DFT results

Calculations on hexagonal Ru2Si in P-62m (cell parameters taken from Pd2Si) with LDA yield a density of states within about 0.2 eV of the Fermi level of 1.297 states/eV per atom and a largest spin moment on one atom of 0.000 μB.
With r²SCAN, we obtain for hexagonal vanadium diboride a density of states within about 0.2 eV of the Fermi level of 0.380 states/eV per atom, a mean Fermi velocity of 5.106 10⁵ m/s, a Drude plasma energy (mean over directions) of 6.118 eV, a Drude plasma energy (in the basal plane) of 5.779 eV, a Drude plasma energy (along c) of 6.746 eV and a resistivity times mean free path, ρλ (mean over directions) of 7.309 10⁻¹⁶ Ω m².
With r²SCAN, we obtain for cubic Laves phase CaPt2 a density of states within about 0.2 eV of the Fermi level of 0.654 states/eV per atom.
Calculations on trigonal AlBaGeH in P3m1 with r²SCAN+D3(BJ) yield a calculated band gap of 1.0 eV.
With rev-vdW-DF2, we obtain for orthorhombic TaW3 in Cmmm a calculated band gap of 0.0 eV.
Calculations on cubic calcium hexaboride in Pm-3m with PET-OMAD-S (machine-learned potential) yield a lowest optical phonon at the zone centre (negative if imaginary) of 110.7 cm⁻¹.
Calculations on half-Heusler NbCoSb in F-43m with LDA yield a density of states within about 0.2 eV of the Fermi level of 1.487 states/eV per atom and a mean Fermi velocity of 2.142 10⁵ m/s.
Calculations on rhombohedral BrKO3 in R3m (+1.2% biaxial strain parallel to (0001)) with r²SCAN (remark: doubtful) yield a hole mass (harmonic mean over directions) of 1.871 m_e.
With rSCAN, we obtain for tetragonal ordered Zn0.5Cd0.5O in P4/mmm (remark: doubtful: it includes the strain energy of another functional's geometry) an energy of mixing from CdO and ZnO in the Fm-3m structure of 122.7 meV/atom.
With GGA-PBEsol, we obtain for tetragonal Al2BaSi2 in I4/mmm a density of states within about 0.2 eV of the Fermi level of 0.252 states/eV per atom.
Calculations on tetragonal Mo2Nb in I4/mmm with GGA-PBEsol yield a density of 9.855 g/cm³, a mean distance to the nearest neighbour of 2.730 Å, a lattice constant a of 3.169 Å, a lattice constant c of 9.559 Å and a mean distance from the Nb site to its 8 nearest neighbours of 2.769 Å.
With PET-MAD-S 1.6 (machine-learned potential), we obtain for Cd2SSe in P-4m2 (-1% uniaxial strain along [001]) a volume of 27 Å³/atom.
Calculations on trigonal palladium ditelluride in P-3m1 (-1.2% biaxial strain parallel to (0001)) with GGA-PBEsol (remark: without LO-TO splitting) yield a highest zone-center phonon of 188 cm-1.
Calculations on trigonal zinc silicon nitride in P3m1 (+1% biaxial strain parallel to (10-10)) with GGA-PBEsol yield a bulk modulus of 172 GPa.
With GLLB-SC, we obtain for rock-salt cesium fluoride (-1% biaxial strain parallel to (001)) an electron effective mass of 0.44 m_e.
With PET-OMAD-S+D3(BJ) (machine-learned potential), we obtain for antifluorite beryllium carbide (uniaxial strain ∥ [111]: +1.6%, transverse dimensions constant) an energy relative to the unstrained cell of 2.383 meV/atom and a uniaxial stress, positive in tension of 7.148 GPa.
Measurements on Pt2Si (I4/mmm) at ambient pressure find a volume of 15.49 Å³/atom (diffraction). Calculations on Pt2Si in I4/mmm (at 8 GPa) with GGA-PBE yield a volume of 15 Å³/atom.
When unstrained GaAs (F-43m) is measured, the longitudinal speed of sound is 5.15 km/s (acoustic velocity for backward Brillouin scattering) and the transverse speed of sound is 3.35 km/s (single crystal, 300 K, piezoelectrically active shear mode). When unstrained GaAs (sphalerite, F-43m) is measured, the Poisson's ratio is 0.29. When unstrained GaAs (zincblende, F-43m) is measured, the Debye temperature is 346 K (from elastic constants). Calculations on ZB gallium arsenide (-3% biaxial strain parallel to (111)) with GGA-PBEsol yield a Poisson's ratio (Hill average) of 0.279, a longitudinal speed of sound in a polycrystal of 5.105 km/s, a transverse speed of sound in a polycrystal of 2.829 km/s and an elastic Debye temperature of 336.5 K.
Calculations on LiNi2Ge in Fm-3m (on the lattice of LiNi2Sn) with GGA-PBEsol yield a magnetic moment of 0.0 μB/atom.
Experiment gives ScAuSn (F-43m) a = 6.422 Å (MgAgAs type, X-ray powder diffraction). Calculations on half-Heusler ScAuSn in F-43m with GGA-PBEsol yield a lattice constant a of 6.420 Å, a density of 9.052 g/cm³, a mean distance to the nearest neighbour of 2.780 Å, a shortest distance from Au to its first shell of neighbours of 2.780 Å and a longest distance from Au to its first shell of neighbours of 2.780 Å.
In experiments on unstrained YS (Fm-3m), the Young's modulus is 125.5 GPa (single crystal, isotropic average of ultrasonic single-crystal elastic constants), the C11 is 250 GPa and the C12 is 20 GPa. In experiments on unstrained YS (NaCl type, Fm-3m), the shear modulus is 48.88 GPa (polycrystal). Calculations on cubic yttrium monosulfide in Fm-3m (cell parameters taken from YSe) with GGA-PBEsol yield a density of states within about 0.2 eV of the Fermi level of 0.517 states/eV per atom, a mean Fermi velocity of 7.819 10⁵ m/s, a shear modulus (Hill average) of 32.34 GPa, a Young's modulus (Hill average) of 81.73 GPa, an elastic constant C11 of 138.7 GPa and an elastic constant C12 of 17.07 GPa.
Calculations on cubic AuCaP in F-43m with GGA-PBEsol yield a formation energy of -0.6 eV/atom.
With PET-OMat-S (machine-learned potential), we obtain for tetragonal ordered PdGe0.5Si0.5 in P4/mmm a volume of 15 Å³/atom.
With GGA-PBEsol, we obtain for ZrHfN2 in R-3m a density of 10.68 g/cm³, a mean distance to the nearest neighbour of 2.246 Å, a lattice constant a of 3.192 Å, a lattice constant c of 15.74 Å and a mean distance from the Hf site to its 6 nearest neighbours of 2.230 Å.